Calculated properties

crystal	symmetry	case	functional	remark	result	measured
BaSrTi2O6	P4/mmm	-0.8% strain applied along the [001] axis	GGA-PBE	-	mean atomic volume 13 Å³ per atom	-
La4AgAuCu2Se8	P2	uniaxial strain ∥ [010]: +3%, transverse dimensions constant	GGA-PBEsol	-	mean NN distance 2.607 Å; shortest Cu–neighbor distance in the first coordination shell 2.399 Å; longest Cu bond length in the first coordination shell 2.432 Å	-
AgCd2CCl	Imma	Ima2 ordered phase	r²SCAN	-	density 6.806 g/cc; mean NN distance 2.441 Å; unit-cell parameter a 6.448 Å; cell parameter along the b axis 8.979 Å; lattice constant c 6.407 Å	-
W2Ru2GeSi7	Pm	-	GGA-PBEsol	-	formation enthalpy -0.4 eV atom⁻¹	-
SnGe3Te4	Cm	-	r²SCAN	doubtful	electron effective mass m* 0.20 m₀	-
ZrTiSi4	F222	-	r²SCAN	-	unit-cell parameter a 4.952 Å; cell parameter along the b axis 8.490 Å; lattice constant c 8.769 Å; density 4.530 g/cc; mean NN distance 2.596 Å; shortest Si–neighbor distance in the first coordination shell 2.575 Å	-
ZnSnO3	R32	-	GGA-PBEsol	-	lowest zone-centre optic mode frequency (negative when imaginary) 95.06 1/cm	-
FeCoC2	Pmc21	cell parameters taken from FeCoB2	vdW-DF-cx	-	D(E) averaged from about 0.2 eV below to about 0.2 eV above E_F 0.603 states/eV per atom; near-E_F spin polarization 24.45 %; maximum local spin moment 0.237 Bohr magnetons	-
ReZn	Pm-3m	-	WC	-	D(E) averaged from about 0.2 eV below to about 0.2 eV above E_F 0.802 states/eV per atom; average v_F 5.867 10⁵ m/s	-
In3GaO6	R3	(0001) in-plane biaxial strain of -3%	GGA-PBEsol	-	ε_⊥ (normal to the (0001) plane) 3.140 %	-
CuBiO2	P4mm	-	PBE+D3(BJ)	-	mean atomic volume 14 Å³ per atom	-
Mo4Se4TeS3	Cm	+2% strain applied along the [100] axis	PET-OMAD-S+D3(BJ) (machine-learned potential)	-	mean atomic volume 19 Å³ per atom	-
rutile GeO2	P42/mnm	-4.5% uniaxial strain along [001]	GGA-PBE	-	mean atomic volume 10 Å³ per atom	unstrained GeO2 (P42/mnm): volume 9.26 Å³/atom (diffraction)
cubic diamond (C)	-	at a pressure of 6 GPa	LCBOP (force field)	-	mean atomic volume 6 Å³ per atom	C (Fd-3m) at ambient pressure: volume 5.67 Å³/atom (303 K, diffraction)
Mo2SeTe3	-	freestanding sheet, uniaxial strain ε_xx = -0.5%, x ∥ shortest lattice vector	GGA-PBEsol	doubtful	electron affinity 4.0 eV	-
CdI2-type HfS2	-	(0001) in-plane biaxial strain of -1.5%	LDA	-	mean atomic volume 20 Å³ per atom	-
Cd3Mn2Te5	R-3m	ferromagnetically ordered	r²SCAN	-	D(E) averaged from about 0.4 eV below to about 0.4 eV above E_F 0.230 states/eV per atom; near-E_F spin polarization 55.50 %; maximum local spin moment 4.386 Bohr magnetons	-
K2LiVS4	Fddd	-	GGA-PBEsol	-	calculated bandgap energy 1.5 eV	-
MgCoTe2	P-4m2	-	GGA-PBEsol	not the ground state	DOS(E_F) 0.968 states/eV per atom; average v_F 3.088 10⁵ m/s	-
NiFe	C2/m	-1.5% uniaxial strain along [010]	GGA-PBE	-	net magnetization 1.6 μB per atom	unstrained NiFe (alloy, Fm-3m): saturation moment per atom 1.64 μB (magnetic induction)
Fe6CoPdNi2	P4mm	-	GGA-PBEsol	-	mean atomic volume 11 Å³ per atom	-
HfTi3O8	Immm	+2% strain applied along the [010] axis	GGA-PBE	-	strain-induced change in total energy 4.863 meV atom⁻¹; uniaxial stress (tension positive) 7.017 GPa	-
Co2Ni3Si10	C2/m	(001) in-plane biaxial strain of +2%	GGA-PBE	-	D(E) averaged from about 0.4 eV below to about 0.4 eV above E_F 0.204 states/eV per atom; strain-induced change in total energy 7.554 meV atom⁻¹; mean in-plane stress σ_∥ (positive = tensile) 4.408 GPa	-
GeBi3SbTe7	P3m1	-	GGA-PBEsol	-	directional harmonic mean hole mass ⟨1/m_h*⟩⁻¹ 0.065 m₀	-